{"compound": "monoclinic As3 Ga4 P1", "space_group": "Cm", "method": "DFT-PBEsol", "calculated band gap [eV]": 0.70, "experiment": "As3 Ga4 P1 (alloy, F-43m): band gap = 1.72 eV (film, photoluminescence)"}